Calculated properties

DFT-HSE06 predicts that SrCu6F8 [R-3, rhombohedral] (under biaxial strain of +1.5% in the (0001) plane) has a theoretical minimum direct band gap of 1.986 eV.
DFT-r2SCAN gives Al4Se4TeS [Pmm2, orthorhombic] (under biaxial strain of +3% in the (100) plane) a theoretical minimum direct band gap of 2.779 eV.
DFT-HSE06 predicts that Ge3SnSe2Te2 [P4mm] (+1.6% uniaxial strain along [110]) has a theoretical minimum direct band gap of 0.671 eV, a ΔE vs. the undeformed cell of 3.456 meV/atom and a longitudinal stress in uniaxial tension (+) or compression (−) of 2.084 GPa.
HSE06+D3(BJ) predicts that selenium [C2/c, monoclinic] has a theoretical minimum direct band gap of 1.306 eV. Experiment gives Se (P3221) a smallest direct gap of 1.95 eV (at an unstated temperature).
DFT-PBEsol predicts that bismuth oxide [P-421c, tetragonal] (under biaxial strain of -1% in the (001) plane) has a theoretical minimum direct band gap of 1.383 eV. In the lab, unstrained Bi2O3 (β, tetragonal, P-421c) shows a band gap of 2.58 eV.
DFT-HSE06 gives CuCoSnSe4 [Imma] a theoretical minimum direct band gap of 0.637 eV.
TPSS gives silicon diselenide [C2221, orthorhombic] a theoretical minimum direct band gap of 2.103 eV.
DFT-HSE06 gives Ga3BP4 [Amm2] a theoretical minimum direct band gap of 1.625 eV.
r²SCAN+D4 predicts that MgHg3S4 [R3m, rhombohedral] (under biaxial strain of +2.4% in the (0001) plane) has a theoretical minimum direct band gap of 0.292 eV.
GLLB-SC predicts that tetracyanoethylene [P21/c, monoclinic] (under biaxial strain of +1.6% in the (010) plane) has a theoretical minimum direct band gap of 3.263 eV.
GW (G0W0 from HSE06) gives lanthanum disilicate [C2/m, monoclinic] (at 10 GPa) a theoretical minimum direct band gap of 7.297 eV and a median photon energy hν for optical transitions of 13.45 eV.
rVV10 predicts that C5H6N2S4 [P-1] (at 6 GPa) (remark: doubtful: the gap is so narrow that the bands may be crossed or inverted) has a theoretical minimum direct band gap of 0.504 eV.